Simulation summary

As measured, NiP2 (C2/c) has a formation enthalpy of -40 kcal/mol (298 K).
Task: estimate the AM05 result for monoclinic NiP2.
Answer: energy of formation -0.43 eV per atom

Experiment gives TlGaTe2 (I4/mcm) a = 8.43, c = 6.858 Å (TlSe type, 298 K, X-ray powder diffraction).
Task: estimate the vdW-DF3-opt2 result for TlGaTe2 [I4/mcm].
Answer: lattice constant a 8.438 Å and lattice constant c 6.872 Å

Measurements on TeO2 (P41212) find a smallest direct gap of 3.79 eV (alpha-TeO2 (paratellurite), powder, diffuse reflectance spectroscopy).
Task: estimate the HISS result for paratellurite (TeO2) (using the r²SCAN-relaxed structure).
Answer: computed least direct gap 4.82 eV

Experiment gives CsTmCdTe3 (Cmcm) a band gap of 2.01 eV (orthorhombic).
Q: What does DFT (LDA) give for CsTmCdTe3 [Cmcm] (remark: 4f levels left out)?
A: The computed least direct gap is 1.31 eV.

Q: What does BEEF-vdW give for orthorhombic CuFe2S3?
A: The computed least direct gap is 0.40 eV.

Q: What does DD-r2SCANH with spin-orbit coupling give for cubic SrF2 [Fm-3m] (on the r2SCAN structure)?
A: The computed least direct gap is 12.42 eV.

Q: What does DFT (LDA) give for Cd1 P4 [No. 14]?
A: The energy of formation is -0.08 eV per atom.

In the lab, La2MgTiO6 (P21/c) shows a volume of 12.10 Å³/atom (diffraction).
Q: What does SCAN give for La2MgTiO6 [P21/c]?
A: The volume is 12.1 Å³ per atom.

Measurements on CuGaSe2 (I-42d) find a Debye temperature of 275 K (chalcopyrite).
Q: What does vdW-DF-cx give for chalcopyrite CuGaSe2?
A: The longitudinal speed of sound is 4.36 km/s, the transverse speed of sound is 2.26 km/s and the Debye temperature is 266 K.

Experiment gives Ba2 In1 Se5 Y1 (Cmc21) a band gap of 2.31 eV (powder, diffuse reflectance).
Q: What does evGW0 give for Ba2 In1 Se5 Y1 [No. 36] (geometry optimized at the r²SCAN+rVV10 level)?
A: The computed least direct gap is 2.66 eV.

As measured, Nb5Ge3 (I4/mcm) has a = 10.165, c = 5.135 Å (tetragonal, X-ray diffraction).
Task: estimate the BEEF-vdW result for Nb5Ge3 [I4/mcm].
Answer: lattice constant a 10.231 Å and lattice constant c 5.166 Å

In experiments on Zr2Ga (I4/mcm), the formation enthalpy is -160 kJ/mol (give or take 0.022, by direct synthesis calorimetry).
Q: What does BEEF-vdW give for Zr2Ga [I4/mcm]?
A: The energy of formation is -0.45 eV per atom.

When TmAu (Pm-3m) is measured, a = 3.516 Å (CsCl type, 298 K).
Task: estimate the DFT (r2SCAN) result for CsCl-type TmAu.
Answer: lattice constant a 3.521 Å

Experimentally, Ga1 Pd2 (Pnma) has a formation enthalpy of -193.2 kJ/mol, or -0.6675 eV/atom (powder, direct synthesis calorimetry).
Q: What does r2SCAN+rVV10 give for Ga1 Pd2 [No. 62]?
A: The energy of formation is -0.66 eV per atom.

In experiments on SrCO3 (Pnma), the formation enthalpy is -1218.7 kJ/mol (strontianite, 298 K).
Q: What does r2SCAN+D4 give for strontianite (SrCO3) [Pnma]?
A: The energy of formation is -2.49 eV per atom.

Experimentally, LiBr (Fm-3m) has a C44 of 19.1 GPa (single crystal, 298 K).
Q: What does revPBE give for rock-salt LiBr?
A: The elastic constant C33 is 33.8 GPa, the elastic constant C44 is 17.9 GPa and the elastic constant C66 is 17.9 GPa.

As measured, Ba3Zr2S7 (P42/mnm) has a band gap of 1.28 eV (single crystal, 295 K, photoluminescence peak).
Task: estimate the r2SCAN0 result for Ruddlesden-Popper Ba3Zr2S7 [No. 136].
Answer: computed band gap 2.48 eV

When Lu2 O3 (Ia-3) is measured, the band gap is 5.5 eV (optical edge).
Task: estimate the r2SCAN0 result for Lu2 O3 [No. 206].
Answer: computed least direct gap 6.41 eV

Q: What does DD-r2SCANH with spin-orbit coupling give for I1 In1 [No. 63] (geometry optimized at the r²SCAN+rVV10 level)?
A: The computed band gap is 1.62 eV.

As measured, O3 Sc1 Tb1 (Pnma) has a band gap of 5.61 eV (film, ellipsometry).
Q: What does rev-vdW-DF2 give for O3 Sc1 Tb1 [No. 62] (remark: 4f levels left out)?
A: The computed least direct gap is 4.48 eV.

In the lab, Mn3Si (Fm-3m) shows a formation enthalpy of -110.5 kJ/mol (cubic, 298 K).
Task: estimate the PET-OMat (a learned potential that was trained on PBE), at its own relaxed structure and not DFT's result for Heusler-type Mn3Si.
Answer: energy of formation -0.32 eV per atom

In the lab, Cr2 K3 P3 S12 (P21/c) shows a volume of 25.68 Å³/atom (diffraction).
Q: What does hybrid DFT (HSE06) give for Cr2 K3 P3 S12 [No. 14] (remark: it relaxed far from the starting structure)?
A: The volume is 28.6 Å³ per atom.

Q: What does AM05 give for K3CdB5O10 [P21/c] (remark: it relaxed far from the starting structure)?
A: The lattice constant a is 7.811 Å, the lattice constant b is 19.484 Å, the lattice constant c is 8.500 Å and the cell angle β is 120.10 degrees.

Experiment gives EuF2 (Fm-3m) a shear modulus of 30.81 GPa (fluorite, 300 K, Hill average, ultrasonic pulse), a Poisson's ratio of 0.294 (fluorite, single crystal, 300 K, Hill average of single-crystal constants, ultrasonic pulse), a C11 of 107.4 GPa (fluorite, single crystal, 300 K, ultrasonic) and a C12 of 50.1 GPa (fluorite, single crystal, 77 K, ultrasonic).
Q: What does vdW-DF-cx give for fluorite EuF2?
A: The isotropic shear modulus is 30.4 GPa, the isotropic Young's modulus is 80.0 GPa, the isotropic Poisson's ratio is 0.316, the elastic constant C11 is 116 GPa, the elastic constant C12 is 50.6 GPa and the elastic constant C13 is 50.6 GPa.

As measured, Li1 N1 Zn1 (F-43m) has a volume of 9.67 Å³/atom (diffraction).
Task: estimate the RPBE result for Li1 N1 Zn1 [No. 216].
Answer: volume 10.3 Å³ per atom

Measurements on MnF2 (P42/mnm) find a shear modulus of 30.84 GPa (rutile, 298 K, Hill average from single-crystal elastic constants, resonance), a Poisson's ratio of 0.346 (rutile, 298 K, Hill average from single-crystal elastic constants, ultrasonic pulse), a C11 of 100.2 GPa (rutile, single crystal, resonance frequency), a C12 of 82 GPa (single crystal, 200 K, ultrasonic velocity) and a C13 of 70.9 GPa (rutile, single crystal, ultrasonic light diffraction).
Task: estimate the DFT (r2SCAN) result for rutile-type MnF2.
Answer: isotropic shear modulus 29.3 GPa, isotropic Young's modulus 79.8 GPa, isotropic Poisson's ratio 0.364, elastic constant C11 110 GPa, elastic constant C12 89.8 GPa and elastic constant C13 80.1 GPa

Q: What does DFT (PBEsol) give for B4 W1 [No. 194]?
A: The volume is 8.2 Å³ per atom.

Experiment gives Cr1 F2 (P21/c) a = 3.505 Å (diffraction cell quoted from ICSD 31827, on the paper's own axes).
Task: estimate the BEEF-vdW result for Cr1 F2 [No. 14].
Answer: lattice constant a 3.663 Å, lattice constant b 4.798 Å, lattice constant c 5.605 Å and cell angle β 120.17 degrees

Task: estimate the revTPSS result for NaCaB5O6(OH)6·5H2O [P-1].
Answer: elastic constant C33 58.3 GPa, elastic constant C44 16.0 GPa and elastic constant C66 10.9 GPa

Q: What does rev-vdW-DF2 give for NaAl11O17 [P63/mmc]?
A: The energy of formation is -3.13 eV per atom.

Q: What does r2SCAN+D4 give for As1 Fe2 [No. 129]?
A: The elastic constant C33 is 205 GPa, the elastic constant C44 is 20.0 GPa and the elastic constant C66 is 54.0 GPa.

Q: What does RPBE give for spinel HgCr2S4 (remark: without LO-TO splitting)?
A: The top optical phonon is 345 cm⁻¹.